{"compound": "hexagonal WTiC2", "space_group": "P-6, No. 174", "method": "HSE03", "density of states within about 0.4 eV of the Fermi level [states/eV per atom]": 0.421}
{"compound": "trigonal RaMgPH", "space_group": "P3m1, No. 156", "system": "under biaxial strain of +1% in the (0001) plane", "method": "r2SCAN", "volume [Å³ per atom]": 23.2}
{"compound": "chalcopyrite CuBS2", "system": "+1.5% axial strain in the [001] direction", "measured": "unstrained CuBS2 (I-42d): band gap 3.61 eV (powder, UV-Vis diffuse reflectance)", "method": "GLLB-SC", "computed smallest direct gap [eV]": 3.228}
{"compound": "tetragonal Ta3Ru", "space_group": "P4/mmm, No. 123", "method": "HISS", "density of states within about 0.2 eV of the Fermi level [states/eV per atom]": 0.282, "mean Fermi velocity [10⁵ m/s]": 7.551}
{"compound": "ScGaAlN3", "space_group": "Imm2", "system": "at 2.5 GPa", "method": "GW (G0W0@r2SCAN)", "computed band gap [eV]": 3.10}
{"compound": "tetragonal CoCuGa2", "space_group": "I-4m2, No. 119", "method": "MACE-MPA-0 (machine-learned potential)", "shear modulus (Hill average) [GPa]": 43.98, "Young's modulus (Hill average) [GPa]": 118.8, "Poisson's ratio (Hill average)": 0.351}
{"compound": "rhombohedral HgGa4P4Te", "space_group": "R3m, No. 160", "system": "under biaxial strain of -3.6% in the (0001) plane", "method": "HSE06", "energy relative to the unstrained cell [meV/atom]": 31.92, "mean in-plane stress, positive in tension [GPa]": -6.504}
{"compound": "orthorhombic TiAuZnAl", "space_group": "Pmmm, No. 47", "method": "PET-OMAD-S (machine-learned potential)", "volume [Å³ per atom]": 15.3}
{"compound": "MgIn2GeN4", "space_group": "I-42m", "system": "-1% biaxial strain in the (100) plane", "method": "r2SCAN", "computed band gap [eV]": 1.24}
{"compound": "tetragonal Ba2SnBi", "space_group": "P4/mmm, No. 123", "method": "BEEF-vdW", "volume [Å³ per atom]": 38.9}
{"compound": "orthorhombic Ru4Al3Ge", "space_group": "Pmmm, No. 47", "method": "PBEsol", "elastic Debye temperature [K]": 509.8}
{"compound": "trigonal Fe3Al2Sn", "space_group": "P-3m1, No. 164", "method": "LDA", "density of states within about 0.2 eV of the Fermi level [states/eV per atom]": 1.063, "spin polarisation near the Fermi level [%]": -38.55, "largest spin moment on one atom [μB]": 0.357}
{"compound": "monoclinic Ba2Ca2Au4As3P", "space_group": "Cm, No. 8", "method": "PBEsol", "shear modulus (Hill average) [GPa]": 35.66, "Young's modulus (Hill average) [GPa]": 90.61, "highest zone-centre vibration of the computed cell [cm⁻¹]": 270.2, "energy of mixing from BaCaAu2As2 and BaCaAu2P2 in the P-3m1 structure [meV/atom]": 2.242, "Poisson's ratio (Hill average)": 0.270, "longitudinal speed of sound in a polycrystal [km/s]": 3.713}
{"compound": "orthorhombic NbVFe", "space_group": "Imma, No. 74", "system": "under biaxial strain of +1.2% in the (010) plane", "method": "PBEsol", "volume [Å³ per atom]": 13.7}
{"compound": "rhombohedral Lu2BiSbO6", "space_group": "R3, No. 146", "system": "under biaxial strain of +1% in the (0001) plane", "method": "PBEsol", "volume [Å³ per atom]": 15.6}
{"compound": "Ti2Co2Al", "space_group": "Immm", "method": "HSE12s", "computed band gap [eV]": 0.00}
{"compound": "rhombohedral NiAgCu3", "space_group": "R3m, No. 160", "method": "EAM (force field)", "remark": "without LO-TO splitting", "top optical phonon [cm⁻¹]": 258}
{"compound": "rhombohedral Ga7P3As2Sb2", "space_group": "R3m, No. 160", "method": "PET-OMat-S (machine-learned potential)", "remark": "without LO-TO splitting", "top optical phonon [cm⁻¹]": 347}
{"compound": "tetragonal PtAgCu6", "space_group": "P4/mmm, No. 123", "method": "PBEsol", "bulk modulus [GPa]": 173}
{"compound": "hexagonal Hf4InSnN2", "space_group": "P-6m2, No. 187", "method": "PBEsol+SOC", "density of states within about 0.2 eV of the Fermi level [states/eV per atom]": 0.375}
{"compound": "tetragonal Cu4Zn3Al", "space_group": "I4/mmm, No. 139", "method": "HSE06", "computed band gap [eV]": 0.00}
{"compound": "tetragonal TaAl2W3", "space_group": "P4/mmm, No. 123", "method": "r2SCAN", "remark": "without LO-TO splitting", "top optical phonon [cm⁻¹]": 358}
{"compound": "orthorhombic Pb2SeS3", "space_group": "Fmm2, No. 42", "method": "BEEF-vdW", "shear modulus (Hill average) [GPa]": 19.23, "Young's modulus (Hill average) [GPa]": 50.77, "highest zone-centre vibration of the computed cell [cm⁻¹]": 454.5, "Poisson's ratio (Hill average)": 0.320, "longitudinal speed of sound in a polycrystal [km/s]": 3.388, "transverse speed of sound in a polycrystal [km/s]": 1.742}
{"compound": "monoclinic Ga4AlPN3Sb", "space_group": "Cm, No. 8", "method": "r2SCAN", "remark": "doubtful: the cell and its end members may not have kept one structure", "energy of mixing from Ga4AlP4Sb and Ga4AlN4Sb in the Imm2 structure [meV/atom]": 95.30}
{"compound": "monoclinic HfZrS2Te2", "space_group": "Cm, No. 8", "system": "under biaxial strain of +2% in the (100) plane", "method": "r2SCAN+D3(BJ)", "energy relative to the unstrained cell [meV/atom]": 7.380, "mean in-plane stress, positive in tension [GPa]": 2.181}
{"compound": "rhombohedral Al5AsSb4", "space_group": "R3m, No. 160", "system": "under biaxial strain of -1.6% in the (0001) plane", "method": "r2SCAN", "remark": "without LO-TO splitting", "top optical phonon [cm⁻¹]": 366}
{"compound": "Pb3MgSe4", "space_group": "R-3m", "method": "LDA", "computed band gap [eV]": 0.30}
{"compound": "cubic MnCo2Ge", "space_group": "Fm-3m, No. 225", "system": "+1.6% [111] uniaxial strain, lateral dimensions fixed", "measured": "unstrained MnCo2Ge (Fm-3m): ordered moment 3.61 μB (for Mn, spin moment, neutron scattering)", "method": "LAK", "density of states within about 0.2 eV of the Fermi level [states/eV per atom]": 0.388, "mean Fermi velocity [10⁵ m/s]": 5.007, "spin polarisation near the Fermi level [%]": 30.43, "largest spin moment on one atom [μB]": 3.323}
{"compound": "trigonal Pb2SiGeC2", "space_group": "P3m1, No. 156", "method": "PBEsol", "elastic constant C33 [GPa]": 91.59, "elastic constant C44 [GPa]": 6.77, "highest zone-centre vibration of the computed cell [cm⁻¹]": 692.7, "Poisson's ratio (Hill average)": 0.323}
{"compound": "tetragonal Cd4S2SeTe", "space_group": "I-42m, No. 121", "method": "Stillinger-Weber (force field)", "remark": "without LO-TO splitting", "top optical phonon [cm⁻¹]": 365}
{"compound": "rhombohedral CaCdBr2", "space_group": "R-3m, No. 166", "method": "r2SCAN+rVV10", "computed smallest direct gap [eV]": 1.902}
{"compound": "rhombohedral ZnPbF6", "space_group": "R-3, No. 148", "system": "+3% [1-100] uniaxial strain, lateral dimensions fixed", "method": "mBJ", "computed smallest direct gap [eV]": 3.281}